First-principles data

Sr2ZrSnO6 (C2/m) was studied in DFT (PBE), where its lattice constant a equals 10.06 Å, its lattice constant b equals 5.831 Å, its lattice constant c equals 5.848 Å, its density equals 5.713 g/cm³, its mean distance to the nearest neighbour equals 2.178 Å and its β of the conventional cell equals 125.4 °.
wurtzite CdSe (P63mc) (-1.5% uniaxial strain along [0001]) was studied in DFT (PBEsol), where its lattice constant a equals 4.316 Å, its lattice constant c equals 6.908 Å, its density equals 5.703 g/cm³, its mean distance to the nearest neighbour equals 2.626 Å, its shortest distance from Se to its first shell of neighbours equals 2.626 Å and its longest distance from Se to its first shell of neighbours equals 2.626 Å. In the lab, unstrained CdSe (P63mc) shows a density of 5.74 g/cm³ (300 K). In the lab, unstrained CdSe (wurtzite, P63mc) shows a = 4.3, c = 7.01 Å (300 K).
Within DFT (PBE), Lu2Zr3Al3 (Amm2, no. 38) is found to have a lattice constant a of 5.041 Å, a lattice constant b of 6.287 Å, a lattice constant c of 11.07 Å, a density of 6.668 g/cm³ and a mean distance to the nearest neighbour of 3.014 Å.
CsTlClF2 (Imm2) was studied in DFT (PBE), where its lattice constant a equals 7.670 Å, its lattice constant b equals 9.692 Å, its lattice constant c equals 7.423 Å, its density equals 4.944 g/cm³ and its mean distance to the nearest neighbour equals 2.530 Å.
Within PBE+D3(BJ), AlB7N6P2 (Cm) is found to have a lattice constant a of 26.75 Å, a lattice constant b of 2.724 Å, a lattice constant c of 4.781 Å, a density of 2.382 g/cm³, a mean distance to the nearest neighbour of 1.534 Å and a β of the conventional cell of 95.61 °.
Cd2Sn4S3Se3 (P2/m) was studied in DFT (PBEsol), where its lattice constant a equals 7.081 Å, its lattice constant b equals 4.091 Å, its lattice constant c equals 9.866 Å, its density equals 6.001 g/cm³, its mean distance to the nearest neighbour equals 2.831 Å and its β of the conventional cell equals 90.04 °.
Within DFT (PBEsol), Pb2GaNbO6 (P4/mmm, no. 123) is found to have a lattice constant a of 3.972 Å, a lattice constant c of 7.936 Å, a density of 8.926 g/cm³, a mean distance to the nearest neighbour of 2.109 Å, a shortest distance from O to its first shell of neighbours of 1.965 Å and a longest distance from O to its first shell of neighbours of 2.003 Å.
L10 AuCu (P4/mmm, no. 123) ((001)-plane biaxial strain: +2%) was studied in DFT (PBE) (remark: doubtful: the k-mesh, or the interpolation on it, may be too coarse), where its lattice constant a equals 2.958 Å, its lattice constant c equals 3.451 Å, its longest distance from Cu to its first shell of neighbours equals 2.958 Å and its strain normal to the (001) plane equals -3.224 %. In the lab, unstrained AuCu (P4/mmm) shows a = 2.8, c = 3.67 Å (X-ray diffraction).